{"compound": "orthorhombic AsCu2NTh", "space_group": "Cmcm", "method": "DFT-r2SCAN", "net magnetic moment μ [Bohr magnetons per atom]": 0.00}
{"compound": "cubic MgNi2", "space_group": "Fd-3m", "method": "DFT-r2SCAN", "net magnetic moment μ [Bohr magnetons per atom]": 0.19}
{"compound": "hexagonal BeNNdO", "space_group": "P63mc", "method": "DFT-r2SCAN", "E_form [eV atom⁻¹]": -2.08}
{"compound": "NbO2Cl", "space_group": "P21/m", "method": "r2SCAN+D4", "calculated density [g/cm3]": 3.60, "formation energy with respect to competing phases [meV atom⁻¹]": 16}
{"compound": "ZnTe containing 10^15.8 As atoms/cm³, grown at 700 °C and anion richness 0.3 (0 = anion-poor, 1 = anion-rich)", "method": "VASP (PBEsol)", "common logarithm of the number of holes per cubic centimeter": 17.65, "log10 of the solid solubility limit in atoms/cm³": 20.08, "dopant chemical potential relative to saturation [eV]": -1.27}
{"compound": "TaC on 2.5 nm HfO2 and 0.5 nm SiO2, oxygen plane with 3 C, contact plane with 4 W", "method": "VASP (PBE)", "gate-source threshold voltage [V]": 0.542, "common logarithm of the gate leakage current per unit area [A/cm²]": -7.35, "sheet carrier concentration in the channel [10¹²/cm²]": 2.31, "gate effective work function [eV]": 4.75}
{"compound": "orthorhombic F2OTa", "space_group": "Cmmm", "method": "HSE06+D3", "net magnetic moment μ [Bohr magnetons per atom]": 0.00}
{"compound": "(201)-oriented monoclinic NiRaSi surface", "space_group": "C2/m", "system": "spin-unpolarized", "method": "DFT-r2SCAN", "surface formation energy [J m⁻²]": 0.76}
{"compound": "RbLaRu4As4", "space_group": "P4/mmm", "method": "DFT-PBE", "net magnetic moment μ [Bohr magnetons per atom]": 0.00}
{"compound": "cubic Ga3Ge4Ni3", "space_group": "Im-3m", "method": "DFT-r2SCAN", "calculated bandgap energy [eV]": 0.00}
{"compound": "B(C(F)F)Cl2, 100 °C", "method": "PySCF (B3LYP, small basis)", "oxide-surface transition-state energy [eV]": 0.23, "reaction energy (oxide surface) [eV]": -0.53, "decimal logarithm of the selectivity in favour of oxide": -3.22}
{"compound": "CuI with 20% CuBr, doped with 10^16 cm⁻³ Li, grown at 225 °C with anion share 0.7", "method": "VASP (PBEsol with hybrid band edges)", "common logarithm of the number of holes per cubic centimeter": 18.37, "acceptor ionization energy [eV]": 0.167}
{"compound": "orthorhombic thorium monosilicide (ThSi)", "space_group": "Cmcm", "method": "DFT-PBE", "atomic volume [Å3/atom]": 24.3, "experiment": "ThSi (Pnma): volume = 24.08 Å³/atom (diffraction)"}
{"compound": "BiRhF8", "space_group": "P-1", "system": "(110) surface", "method": "r2SCAN+rVV10", "surface formation energy [J m⁻²]": 0.35}
{"compound": "(010)-oriented orthorhombic HPdSr surface", "space_group": "Cmcm", "method": "DFT-r2SCAN", "surface formation energy [J m⁻²]": 0.49}
{"compound": "Y2O2(TeO3)", "space_group": "P21/m", "method": "DFT-r2SCAN", "net magnetic moment μ [Bohr magnetons per atom]": 0.00}